With r²SCAN, we obtain for Th3P4-type La3S4 an average volume per atom of 24.0 Å^3/atom. As measured, La3S4 (I-43d) has a volume of 23.76 Å³/atom (diffraction).

Calculations on tetragonal Ga2Nb3 in P4/mbm, No. 127 with r²SCAN yield a total e–ph coupling constant of 0.22, a partial λ of the lowest three phonon branches relative to λ_tot of 19 %, a superconducting transition temperature of 0.00 K, an anisotropic T_c of 0.00 K, an electronic specific heat coefficient γ including electron-phonon enhancement of 5.4 mJ/(K² mol of formula units) and a density of states at the Fermi level for both spins of 0.37 per eV per atom.

With r²SCAN, we obtain for orthorhombic BaBiO4B in Pnma, No. 62 a mean vibrational wavenumber of the Ba sublattice of 101 cm⁻¹, a mean vibrational wavenumber of the Bi sublattice of 108 cm⁻¹, a mean vibrational wavenumber of the B sublattice of 890 cm⁻¹ and a mean vibrational wavenumber of the O sublattice of 431 cm⁻¹.

With r2SCAN+rVV10, we obtain for hexagonal GaMnLa3Se7 in P63, No. 173 (temperature: 600 K) a phonon frequency at 50% of cumulative κ_lat (grain size 100 nm) of 31 cm⁻¹ and a phonon frequency at 90% of cumulative κ_lat (grain size 100 nm) of 86 cm⁻¹.

Calculations on β-zirconium diiodide with r2SCAN+SOC (remark: The undoped crystal's own electrons and holes change the coefficient by 10 μV/K or more up to 10¹⁸ per cm³ at 300 K, up to 10²⁰ at 600 K and up to 10²⁰ at 900 K, and the second set's often at heavier doping and lower temperature too. Those values, of which some even have their sign reversed, hang on the gap, and on giving electrons and holes the same relaxation time. r2SCAN usually makes a gap too narrow. HSE06 gives these bands a gap of 0.65 eV) yield a Seebeck coefficient at zero doping and T = 300 K of -2 uV/K, a Seebeck coefficient at zero doping and T = 600 K of -23 uV/K and a Seebeck coefficient at zero doping and T = 900 K of -35 uV/K.

Calculations on monoclinic BiCaO3 in P21/c, No. 14 with r²SCAN (remark: has imaginary modes) yield a high-frequency dielectric constant ε_∞ of 6.32, a refractive index n of 2.51, a n_max − n_min of 0.145, an electronic zero-frequency reflectivity R(0) of 0.185, a clamped-ion polarisability of 11.0 Å³ per formula unit and a frequency of the highest polar LO mode of 582 cm⁻¹.

With r2SCAN+rVV10, we obtain for orthorhombic ScSbTe3 in Pnma, No. 62 a one-dimensional rms displacement of Sc atoms at 0 K of 0.050 Å, a one-dimensional rms displacement of Sb atoms at 0 K of 0.047 Å and a one-dimensional rms displacement of Te atoms at 0 K of 0.042 Å.

With r2SCAN and r2SCAN+rVV10, we obtain for monoclinic AuAgBaGeS4 in C2, No. 5 a refractive index for light polarized along the b axis of 2.384, a RI for light linearly polarised in the direction θ = 46° (from z), φ = 0° (from x) of 2.483 and a RI for light linearly polarised in the direction θ = 44° (from z), φ = 180° (from x) of 2.616.

With HSE06+SOC, we obtain for triclinic BiAs2S4 in P1, No. 1 a σ/τ at zero doping and T = 900 K of 0.0016 ×10¹⁸ per Ω m s.

Calculations on AgCuCr2O4 in P-6m2 with r2SCAN+U and HSE06 (remark: signs depend on the cell's orientation) yield a piezo constant e22 of 0.00 C/m².

Calculations on cubic PuSrCs2O6 in Fm-3m, No. 225 (temperature: 300 K) with r²SCAN yield a κ_L of 3.1 W m-1 K-1, an isotopically pure lattice thermal conductivity of 3.1 W m-1 K-1, a lattice contribution to the thermal conductivity with 100 nm grains of 2.3 W m-1 K-1, a lattice thermal diffusivity α_L of 1.6 mm²/s, a volumetric heat capacity at constant volume of 1.95 MJ/(m³ K) and a specific-heat-weighted anharmonic phonon linewidth in percent of frequency of 3.9.

With r2SCAN+rVV10, we obtain for orthorhombic ZrGeSeS3 in Cmc21, No. 36 (temperature: 600 K) a lattice thermal conductivity κ_L in the a direction of 10 W m-1 K-1, a lattice thermal conductivity κ_l in the b direction of 0.77 W m-1 K-1 and a κ_ph ∥ c of 2.7 W m-1 K-1.